| formula | space group | case | theory | remark | result | observed |
|---|---|---|---|---|---|---|
| monoclinic Pb3ZrTi2O9 | No. 6 | - | revPBE | doubtful | m_e* 0.97 m0 | - |
| Hf3S5Se | - | freestanding sheet, biaxial in-plane strain ε = +1.5% | PBEsol | - | IP 6.25 eV | - |
| orthorhombic BaF2 | Pnma | - | HSE06@PBE | - | computed bandgap energy 9.35 eV | BaF2 (Fm-3m): band gap 10.5 eV |
| CrPtSe2 | P-3m1 | - | MACE-MPA-0 (machine-learned potential) | - | volume 19.1 Å^3/atom | - |
| rhombohedral W3Mo3Co7 | No. 160 | - | EAM (force field) | - | volume 13.6 Å^3/atom | - |
| ZrTiSe2Te2 | - | freestanding sheet | PBE | - | computed bandgap energy 0.00 eV | - |
| As2Se3 | - | sheet, on the lattice of As2S3 | PBEsol | - | electron affinity (EA) 3.85 eV | - |
| tetragonal Fe | No. 139 | (001) plane strained biaxially by +2.4% | PBE | - | strain perpendicular to the (001) plane -1.779 % | - |
| rhombohedral BaAl2B2O7 | No. 155 | (0001) plane strained biaxially by -1.5% | PBEsol | - | computed direct band gap 4.742 eV | unstrained BaAl2B2O7 (R32): optical gap 6.19 eV |
| hexagonal PbMnO3 | No. 194 | - | PBEsol+U | - | volume 12.5 Å^3/atom | - |
| orthorhombic Fe2PtNi9 | No. 65 | [100] axis strained uniaxially by +0.8% | PBEsol | - | maximum first-shell bond length around platinum 2.555 Å; mean transverse strain ε_trans -0.241 % | - |
| rock-salt AgBr | - | initial structure: rock salt | PET-OMAD-S (machine-learned potential) | - | longitudinal sound velocity v_l (polycrystalline) 3.045 km s⁻¹; transverse acoustic velocity v_T in polycrystalline form 1.172 km s⁻¹; θ_D from elastic constants 139.4 K | longitudinal speed of sound 2.9 km/s, Debye temperature 140 K (calorimetric) |
| tetragonal Mg3PdCu8 | No. 115 | - | revPBE | - | average DOS within approximately ±0.4 eV of the Fermi level 0.348 states/eV per atom | - |
| CsCl-type ScCu | - | - | r2SCAN | - | bulk modulus B 96 GPa | - |
| WCrB8 | C2/m | - | LDA | - | average DOS within approximately ±0.2 eV of the Fermi level 0.110 states/eV per atom | - |
| cubic Pd2Si | No. 225 | (001) plane strained biaxially by +0.5% | PBE | - | lowest zone-center optical phonon frequency (negative if imaginary) 177.6 1/cm | - |